DFT results

Calculations on triclinic C$_4$H$_{14}$CaN$_2$O$_7$ in P$\bar{1}$ with r2SCAN+rVV10 yield a cell volume per atom of 8.9 Å3/atom. When C4H14CaN2O7 (P-1) is measured, the volume is 9.30 Å³/atom (293 K, diffraction).
Calculations on triclinic CoGe$_{13}$PSi$_{17}$ in P1 with r2SCAN yield a minimum cobalt–phosphorus bond distance d$_{min}$ of 2.22 angstrom, a minimum cobalt–silicon bond distance d$_{min}$ of 2.25 angstrom, a minimum silicon–phosphorus bond distance d$_{min}$ of 2.30 angstrom, a minimum cobalt–germanium bond distance d$_{min}$ of 2.31 angstrom, a first-neighbor distance r(Si–Si) of 2.34 angstrom and a minimum germanium–phosphorus bond distance d$_{min}$ of 2.37 angstrom.
With r2SCAN+rVV10, we obtain for La5Se5S2 in C2/m a colour parameter L* of 53, a CIELAB red-green coordinate a* of 0.00, a colour coordinate b* of -5 and a CIELAB chroma C* of 5.
With r2SCAN+rVV10, we obtain for monoclinic C$_{14}$H$_9$BrN$_2$ in P2$_1$ a Bader partial charge averaged over C sites of 0.14 e, a Bader partial charge averaged over H sites of 0.08 e, a Bader partial charge averaged over N sites of -1.27 e and a Bader partial charge averaged over Br sites of -0.08 e.
With r2SCAN, we obtain for tetragonal Ga$_4$IrLa$_2$Rh$_3$ in P$\bar{4}$m2 an unscreened Drude plasma energy of 4.36 eV, a smallest principal Drude plasma energy ħω_p of 3.33 eV, a first (lowest) plasmon energy of 13.92 eV, a plasmonic FOM (−Re ε/Im ε) at 633 nm of 0.01, an α$_s$ (opaque sample) of 42 % and a T$_{lum}$ (film thickness 10 nm) of 25 %.
Calculations on monoclinic Ag$_2$Bi$_3$LiSe$_6$ in C2/m with r2SCAN+rVV10 yield an electric field gradient V$_{zz}$ at Li of -0.021 ×10²¹ V/m², an asymmetry parameter of the electric field gradient at Li of 0.80, a magnitude of C$_Q$(Li) of 0.020 MHz, a highest nuclear quadrupole resonance frequency of lithium of 0.011 MHz, an electric field gradient V$_{zz}$ at Ag of 1.35 ×10²¹ V/m² and an asymmetry parameter of the electric field gradient at Ag of 0.34.
Calculations on rhombohedral N$_8$Na$_3$Pa$_3$U in R$\bar{3}$m with r2SCAN shifted to the HSE06 gap with spin–orbit coupling yield a long-wavelength refractive index of 2.39, a high-frequency relative permittivity of 5.72, a n at 589 nm of 2.51, a birefringence in the long-wavelength limit of 0.486, a birefringence at 589 nm of 0.558 and an Abbe coefficient of 15.
Calculations on tetragonal AgAl$_3$Sc$_4$ in P4/mmm with r2SCAN yield a Bader partial charge averaged over Sc sites of 1.36 e, a Bader partial charge averaged over Ag sites of -1.49 e and a Bader partial charge averaged over Al sites of -1.31 e.